Simulation summary

## InNi2Np2 [P4/mbm], uniaxially strained by +1.2% along [110]
PBEsol results
remark: not the ground state
volume: 18.4 Å³ per atom

## GaV2B [P63/mmc]
PET-OMAD-S (machine-learned potential) results
volume: 12.2 Å³ per atom

## NbWB2 [P1], P1 order with 60% unlike pairs
MS0 results
density of states within about 0.4 eV of the Fermi level: 0.338 states/eV per atom

## Cu4MgP2 [R-3m], uniaxial [11-20] strain of +2%, laterally clamped
r2SCAN results
density of states within about 0.2 eV of the Fermi level: 0.126 states/eV per atom
energy relative to the unstrained cell: 2.702 meV/atom
uniaxial stress, positive in tension: 3.356 GPa

## RuNi3Nb8 [C2/m]
HISS+SOC results
remark: doubtful: it relaxed to a cell whose proportions differ from the given one's by over 8%
volume: 15.5 Å³ per atom

## SnZrHf2S8 [P1]
evGW0@PBEsol results
computed band gap: 1.20 eV

## Pb5GeO8 [P-1], biaxial ε_∥ = +2%, (001) plane
r²SCAN+rVV10 results
volume: 16.2 Å³ per atom

## CdNiLa2O6 [R3], ordered R3 structure with 71% unlike-atom pairs
PBE0 results
computed band gap: 3.63 eV

## InAlO3 [R3c], -1.5% biaxial strain in the (0001) plane
PBEsol results
hole mass (harmonic mean over directions): 2.178 m_e
energy relative to the unstrained cell: 6.834 meV/atom
mean in-plane stress, positive in tension: -7.283 GPa

## TiIn2KCl6 [R3]
WC results
net moment: 0.10 μB per atom

## Co4Ir [C2/m], uniaxially strained by -2.4% along [100]
r2SCAN results
net moment: 1.61 μB per atom

## NbZr2Ge2 [P4/mbm]
MS1 results
density of states within about 0.2 eV of the Fermi level: 0.471 states/eV per atom

## Al6Cu2NiPt [P3m1]
GAM results
energy of formation: -0.15 eV per atom

## HfZrS2Se2 [P3m1]
LDA results
remark: doubtful: it includes the strain energy of another functional's geometry
energy relative to the Cm order: 0.032 meV/atom

## Zn2Be2MgS5 [R3m]
LDA results
remark: doubtful: the result may owe much to the strain of another method's geometry
computed band gap: 2.57 eV

## C15 ScIr2 [Fd-3m]
PBEsol+D3(BJ) results
computed band gap: 0.00 eV
observed: band gap 0 eV (a metal, no gap)